Calculated properties

crystal & symmetry & functional & mean atomic volume [Å^3/atom] & observed \\
\hline
α-lithium metaaluminate & No. 166 & rigid-ion Morse (force field) & 7.9 & LiAlO2 (P41212): volume 10.43 Å³/atom (345 K, diffraction) \\